Simulation summary

NbFeIrAl [F-43m] was studied in r2SCAN, where its average DOS within approximately ±0.2 eV of the Fermi level equals 0.366 states/eV per atom, its average band velocity magnitude at E<sub>F</sub> equals 3.365 10⁵ m/s, its near-E<sub>F</sub> spin polarization equals 80.34 % and its largest atomic spin magnetic moment equals 1.395 μB.

Within HSEsol, the (100) face of ThSi2-type uranium disilicide (3.8 Å thick film) (remark: doubtful: it includes the strain energy of another functional's geometry) is found to have a surface energy of 1.9 J/m².

Measurements on Mn2Ca3O7 (Cmc21) find a band gap of 1.29 eV (polycrystal, 295 K, diffuse reflectance). Within r²SCAN0, Ruddlesden–Popper Mn<sub>2</sub>Ca<sub>3</sub>O<sub>7</sub> [No. 36] (remark: not the ground state) is found to have a computed largest E<sub>g</sub> near the Fermi energy of 2.837 eV, a computed E<sub>gap</sub> (HOMO-LUMO) of 2.837 eV and a largest atomic spin magnetic moment of 2.708 μB.

Within TM, Sn<sub>2</sub>AuSb [No. 166] is found to have a computed band gap E<sub>g</sub> of 0.0 eV.

A neutral boron vacancy (6-fold site) in IrB<sub>3</sub> [No. 194] (supercell size: 32 atoms) was studied in HSE06, where its average DOS within approximately ±0.4 eV of the Fermi level equals 0.253 states/eV per atom.

Within PBEsol, neutral zinc on the platinum site in Zn<sub>3</sub>Pt<sub>2</sub>Sc [No. 191] (36 atoms per supercell, pure elements as reference) is found to have an energy of formation of 0.8 eV.

Within PBEsol, the (110) face of ordered Ta<sub>2</sub>W<sub>0.5</sub>Mo<sub>0.5</sub> [No. 123] (6.8 Å thick film) is found to have a surface energy of 2.9 J/m².

The (110) surface of Sc4ZrRu5 [P4/mmm] (4.5 Å film) was studied in HSE06, where its average DOS within approximately ±0.2 eV of the Fermi level equals 0.630 states/eV per atom.

Within SevenNet-l3i5 (machine-learned potential), Ni substituting for Cu in SrCuGe [P4/nmm] (1 in 8) is found to have a substitution energy E<sub>sub</sub> of -0.3 eV.

Measurements on As2Te3 (amorphous) find an optical gap of 0.83 eV (300 K, liquid quenched). Within r²SCAN+D4, rhombohedral diarsenic tritelluride is found to have a computed largest E<sub>g</sub> near the Fermi energy of 0.271 eV and a computed E<sub>gap</sub> (HOMO-LUMO) of 0.271 eV.

In<sub>3</sub>Al<sub>2</sub>ScN<sub>6</sub> [No. 157] was studied in PBEsol (remark: doubtful), where its static dielectric constant equals 12.

Within HSE06, Pt<sub>3</sub>NiGe<sub>2</sub> [No. 26] is found to have a V/N of 15 Å³/atom.

Within HSE03, the (100) face of Ru<sub>3</sub>Nb [No. 139] (5.8 Å thick film) (remark: doubtful: it includes the strain energy of another functional's geometry) is found to have a surface energy of 3.0 J/m².

Sb substituting for Ge in GaGe2Bi [I-42d] (1 in 16) was studied in r2SCAN, where its average DOS within approximately ±0.4 eV of the Fermi level equals 0.189 states/eV per atom.

The (010) face of TiZr<sub>2</sub>HfN<sub>4</sub> [No. 12] (6.3 Å thick film) was studied in r2SCAN, where its average nearest-neighbor distance equals 2.092 angstrom, its extent of the slab's atomic coordinates along the surface normal equals 4.653 angstrom and its shortest interatomic distance equals 1.976 angstrom.

Within LDA, InCu<sub>2</sub>Ba [No. 194] is found to have a V/N of 23 Å³/atom.

Within AK13, neutral fluorine at an interstitial site in zinc tin trioxide (ZnSnO<sub>3</sub>) [No. 155] (supercell size: 40 atoms) is found to have a total spin moment per cell of 1 μB and a largest atomic spin magnetic moment of 0.077 μB.

HfTiZr2Co2Si4 [C222] was studied in r2SCAN, where its mean interatomic distance between titanium and its 8 nearest neighbouring atoms equals 2.569 angstrom.

Within HSE06, a nanosheet of TlGeF<sub>2</sub>Br [No. 11] (2-layer) is found to have an ionization potential (IP) of 6.4 eV.

Within r2SCAN, GaMnTiC [No. 186] is found to have an average DOS within approximately ±0.2 eV of the Fermi level of 0.602 states/eV per atom, a near-E<sub>F</sub> spin polarization of 27.40 % and a largest atomic spin magnetic moment of 2.359 μB.

Within AM05, a neutral sodium vacancy (site 1 of 2) in YNa<sub>2</sub>KCl<sub>6</sub> [No. 146] (30 atoms per supercell, pure elements as reference) (remark: doubtful: it includes the strain energy of another functional's geometry) is found to have an energy of formation of 5.0 eV.

Within r2SCAN, Fe<sub>3</sub>Na<sub>3</sub>Se<sub>6</sub>H<sub>2</sub>O<sub>22</sub> [No. 1] (small pair separation) is found to have a total spin moment per cell of 13 μB and a largest atomic spin magnetic moment of 4.076 μB.

Ruthenium substituting for iridium in NiIrCa<sub>2</sub>O<sub>6</sub> [No. 12] (1 out of 4) was studied in PBEsol, where its average DOS within approximately ±0.4 eV of the Fermi level equals 0.547 states/eV per atom, its near-E<sub>F</sub> spin polarization equals -18.31 %, its total spin moment per cell equals 4.919 μB and its largest atomic spin magnetic moment equals 1.208 μB.

Arsenic substituting for selenium (site 4 of 4) in a sheet of Ge<sub>6</sub>SnSe<sub>8</sub> (1 out of 16) was studied in PBEsol, where its ionization potential (IP) equals 5.0 eV.

Within HISS, the (001) face of NbVO<sub>4</sub> [No. 12] (6.2 Å thick film) is found to have a largest atomic spin magnetic moment of 1.623 μB.

Within r2SCAN, ordered Mg<sub>0.5</sub>Cd<sub>0.5</sub>Te [No. 31] is found to have a lattice parameter a of 4.609 angstrom, a unit-cell edge length b of 7.957 angstrom and a cell parameter along the c axis of 7.534 angstrom.

Ru2AlP [Cmcm] was studied in PET-MAD-S 1.6 (machine-learned potential), where its softest optical mode frequency at q = 0 (negative if unstable) equals 62.45 1/cm.

Within r2SCAN, substitutional molybdenum in fcc copper (1 out of 27) (remark: doubtful) is found to have a total spin moment per cell of 2.917 μB and a largest atomic spin magnetic moment of 1.506 μB.

Within r2SCAN, GaHgZnV [No. 47] is found to have a bulk modulus B of 125 GPa.

Within PET-OMAD-S (machine-learned potential), indium substituting for germanium (next to 1 Ge and 3 Si) in SnGeSi<sub>4</sub> [No. 156] (1 out of 6) is found to have a substitution energy E<sub>sub</sub> of 0.5 eV.

Within WC, the (110) face of CrMo [No. 227] (8.5 Å thick film) (remark: doubtful: it includes the strain energy of another functional's geometry) is found to have a surface energy of 3.3 J/m².

The (001) surface of V [Fd-3m] (6.3 Å film) was studied in vdW-DF, where its average DOS within approximately ±0.2 eV of the Fermi level equals 0.997 states/eV per atom.